formula, symmetry, system, experiment, functional, remark, result
Ba₂CaO₆Te, "I4/m, No. 87", -, -, PET-MAD-S 1.6 (machine-learned potential), -, volume 14.9 Å³/atom
double perovskite Ba₂CoMoO₆, -, -, volume = 13.22 Å³/atom (diffraction), PBEsol, -, volume 12.8 Å³/atom
Co₂MoSi₂V, "Pmn2₁, No. 31", +1.5% biaxial strain in the (001) plane, -, PBEsol, -, lattice constant a 3.581 Å; lattice constant b 6.065 Å; lattice constant c 6.744 Å; density 7.276 g/cm³; mean distance to the nearest neighbour 2.329 Å; shortest distance from V to its first shell of neighbours 2.527 Å
F₆InLiTl₂, "Fm-3m, No. 225", +2% uniaxial strain along [001], -, LDA, -, calculated smallest direct gap 3.828 eV
AlInN₂, "P3m1, No. 156", -, -, optB88-vdW, -, lowest optical phonon at the zone centre (negative if imaginary) 139.0 cm⁻¹
WMo, P2/m, +3% biaxial strain in the (001) plane, -, PBEsol, -, calculated band gap 0.00 eV
C₄Ge₂Si₃Sn₃, "P3m1, No. 156", at 20 GPa, -, PBE, -, density of states within about 0.4 eV of the Fermi level 0.147 states/eV per atom
In2Si2O7, C2/m, -, "volume = 11.89 Å³/atom (300 K, diffraction)", PET-OMat-S+D3(BJ) (machine-learned potential), -, volume 12.2 Å³/atom
Si₄Ti₃V, "Pmmm, No. 47", -, -, r²SCAN+D3(BJ), -, density of states within about 0.2 eV of the Fermi level 0.576 states/eV per atom
19H-CSi, "P3m1, No. 156", -, "CSi (6H, P63mc): electron mass = 0.69 m_e", PBE, -, mean electron effective mass 0.40 m_e
B₂Fe₃Ni, "Cmcm, No. 63", -, -, r²SCAN, -, longest distance from Fe to its first shell of neighbours 2.722 Å
BaFe₄HoO₇, "P2₁, No. 4", -, -, PBE+U, -, formation energy -2.27 eV/atom
ferroelectric orthorhombic HfO₂, -, "+1% uniaxial strain along [100], other dimensions held", -, MACE-MPA-0 (machine-learned potential), -, "energy relative to the unstrained cell 1.209 meV/atom; uniaxial stress, positive in tension 3.351 GPa"
CoSiTi, "P-62m, No. 189", +1% biaxial strain in the (0001) plane, -, SevenNet-0 (machine-learned potential), -, "energy relative to the unstrained cell 1.381 meV/atom; mean in-plane stress, positive in tension 1.629 GPa"
Cd2Bi, Fmmm, -, -, MACE-MPA-0 (machine-learned potential), doubtful: it relaxed to a cell whose proportions differ from the given one's by over 8%, energy relative to the P6/mmm structure -18.84 meV/atom
Ge₂SSe₃, "C2, No. 5", -1.6% uniaxial strain along [001], -, r²SCAN, -, "energy relative to the unstrained cell 0.507 meV/atom; uniaxial stress, positive in tension -0.360 GPa"
TaSSe, P-6m2, -, -, PBE+D3(BJ), -, lowest optical phonon at the zone centre (negative if imaginary) 19.72 cm⁻¹
O₆PbSr₂Ti, "Fm-3m, No. 225", -, -, SCAN, -, calculated smallest direct gap 2.158 eV
Cd₅S₄Se, "Cm, No. 8", -, -, Stillinger-Weber (force field), -, volume 25.4 Å³/atom
Mg2Zn2S3Se, Amm2, +2% biaxial strain in the (100) plane, -, PBE, -, "hole mass (harmonic mean over directions) 0.503 m_e; energy relative to the unstrained cell 5.887 meV/atom; mean in-plane stress, positive in tension 2.163 GPa"
HfVO4, I-4m2, -, -, MACE-MPA-0 (machine-learned potential), -, volume 12.8 Å³/atom
NbTa2O6, P-3m1, -, -, WC, -, density of states within about 0.2 eV of the Fermi level 0.546 states/eV per atom
Co₂NiSi₃V₃, "P3m1, No. 156", -, -, r²SCAN, doubtful: it includes the strain energy of another functional's geometry, formation energy -0.28 eV/atom
Ge₅Si₃, "Pmm2, No. 25", -0.75% biaxial strain in the (100) plane, -, GFN1-xTB (tight binding), -, volume 23.2 Å³/atom
HfO₆Pb₂Ti, "P4/mmm, No. 123", -, -, PBEsol, -, formation energy -2.48 eV/atom
MgO₆Zn₅, "Cm, No. 8", -, -, PBE, -, hole mass (harmonic mean over directions) 0.571 m_e
Hf4Co7Ge6, Im-3m, -, -, PBE, -, volume 14.2 Å³/atom
YCoGa4, Cmcm, -, -, PBE, -, net magnetic moment 0.00 μB/atom
InTe, C2/m, -4.5% biaxial strain in the (001) plane, "unstrained InTe (tetragonal, I4/mcm): density = 6.29 g/cm³", PBE+D3(BJ), -, lattice constant a 11.84 Å; lattice constant b 4.253 Å; lattice constant c 5.242 Å; density 6.471 g/cm³; mean distance to the nearest neighbour 2.829 Å; shortest distance from Te to its first shell of neighbours 2.870 Å
Al₅N₆Y, "P3m1, No. 156", +4.5% biaxial strain in the (11-20) plane, -, PBE, -, strain normal to the (11-20) plane -2.170 %
Co₅Fe₇Ni₂, "P2/m, No. 10", -2% uniaxial strain along [001], -, PBEsol, -, volume 10.9 Å³/atom
FeNiTe2, P-3m1, -3.6% biaxial strain in the (11-20) plane, -, PBEsol, -, strain normal to the (11-20) plane 3.311 %